Simulation summary

TiTaCo6 (space group Fm-3m, #225) was studied in PBEsol, where its compression modulus equals 257 GPa. Within MACE-MPA-0 (machine-learned potential), WIrNi4 (space group F-43m) is found to have a compression modulus of 321 GPa. Pt7Pb (space group Fm-3m) (on the lattice of Pt7Ge) was studied in PET-OMAD-S (machine-learned potential), where its compression modulus equals 326 GPa. SnSe (space group P-6m2, #187) was studied in PBEsol, where its compression modulus equals 48 GPa. Experimentally, SnSe (alpha-SnSe, GeS type, orthorhombic Pnma) has a bulk modulus of 31.1 GPa (synchrotron powder XRD in DAC). Within SevenNet-l3i5 (machine-learned potential), LiSc2RuO6 (space group C2/m, #12) is found to have a compression modulus of 68 GPa. Within PET-OMat-S (machine-learned potential), InTi4NiSe8 (space group F-43m, #216) is found to have a compression modulus of 74 GPa. CdAsP (space group R3m, #160) was studied in PBEsol, where its compression modulus equals 50 GPa. Ru2NiSnSi2 (space group P4/mmm, #123) was studied in HSE06, where its compression modulus equals 206 GPa. Cd5OS4 (space group I-4m2, #119) was studied in PBEsol, where its compression modulus equals 68 GPa. Within PBEsol, La2Ni3MnSi4 (space group P-4m2, #115) is found to have a compression modulus of 116 GPa. Within PBEsol, Ta4Pd (space group I4/m, #87) is found to have a compression modulus of 212 GPa. HgScAu (space group P-62m, #189) was studied in r²SCAN, where its compression modulus equals 101 GPa.